DFT (LDA) run on manganese cobalt boride MnCoB2 [Pmc2_1, no. 26] finished: volume = 7.6 Å^3/atom
PET-OMat-S (machine-learned potential) run on ordered ScCo2Sn0.5Ge0.5 [P4/nmm, no. 129] finished: compression modulus = 141 GPa
DFT-r2SCAN run on intermetallic Co2PtAl3 [P4/mmm, no. 123] finished: second-order elastic constant C33 = 265.0 GPa, second-order elastic constant C44 = 120.2 GPa, νH = 0.272, vL (polycrystal) = 6.249 km s⁻¹, polycrystalline transverse sound velocity = 3.495 km s⁻¹, θD from the mean sound velocity = 501.8 K
HSE03+SOC run on intermetallic Y2Ag2MgGa2 [P1, no. 1], Cm order (remark: doubtful: it includes the strain energy of another functional's geometry) finished: energy relative to the ordered C2/m structure = 35.93 meV per atom
DFT-r2SCAN run on yttrium cobalt boride YCo2B2 [I4/mmm, no. 139] finished: electronic DOS in a window of about ±0.2 eV centered on the Fermi energy = 0.313 states/eV per atom
r²SCAN+rVV10 run on urea (CH4N2O), at 2 GPa finished: volume = 7.9 Å^3/atom [lab value: CH4N2O (P-421m) at ambient pressure: volume 9.11 Å³/atom (293 K, diffraction)]
DFT-r2SCAN run on intermetallic YRu4Pb6 [I-42m, no. 121] finished: theoretical electronic band gap = 0.00 eV
DFT (LDA) run on MnO4 [P2/m], spins alternating (001) planes finished: net magnetic moment μ = 0.00 μB per atom